DFT results

crystal; space group; case; lab value; functional; remark; result
NiRuSi2; No. 31; -; -; MACE-MPA-0 (machine-learned potential); -; wavenumber of the lowest-lying optical phonon at the Brillouin zone centre (negative if imaginary) 126.9 cm-1
AsB3Sb2(100) surface; No. 44; 3.6 Å thick layer; -; DFT-r2SCAN; -; surface energy 0.97 J m⁻²
CaF8MgSr2; No. 139; -; -; DFT-PBE; -; E_form -3.74 eV/atom
Ge2SiSn; No. 8; -; -; DFT-PBEsol; -; "vt (polycrystal) 2.882 km/s; Debye temperature from elastic constants 327.5 K"
Si9Sn; No. 8; neutral Sn_Si (site 1 of 9), calculated in a cell of 30 atoms; -; DFT-r2SCAN; -; "mean radial shift ⟨Δr⟩ of the defect's first neighbours (negative if inward) 0.172 Å; max. displacement of host atoms 0.214 Å"
InSe; No. 160; 2D form, 1L; InSe (R3m): band gap = 1.62 eV (nanostructure, 4 layers, 300 K, Photoluminescence); HSE06@PBE; -; calculated band gap Eg 2.38 eV
ilmenite BiNaO3(11-20) surface; No. 148; 5.6 Å thick layer; -; DFT-PBEsol; -; E_vac − E_CBM 5.60 eV
C4NbSi3; No. 156; Ta_Nb, 1 out of 4; -; GFN1-xTB (tight binding); -; near-Fermi-level density of states (DOS, window half-width ≈ 0.4 eV) 0.421 states/eV per atom
CHfNZr(010) surface; No. 11; 6.5 Å thick layer; -; DFT-PBEsol; -; "avg. NN distance rNN 2.134 Å; slab thickness between the outermost nuclei 4.800 Å; shortest interatomic distance d_min 2.095 Å"
4H-Ge; -; neutral Li_i, 32-atom supercell, elemental reference states; -; DFT-PBE; doubtful; defect formation enthalpy ΔHf -0.11 eV
GeN4Si2; No. 9; neutral V_Si (site 1 of 2), calculated in a cell of 28 atoms; -; DFT-PBE; -; "total spin magnetic moment of the cell 4 Bohr magnetons; largest on-site spin moment 0.467 Bohr magnetons"
NbS2Te2W; No. 187; P_S, 12.5% P-doped; -; rev-vdW-DF2; -; near-Fermi-level density of states (DOS, window half-width ≈ 0.4 eV) 0.559 states/eV per atom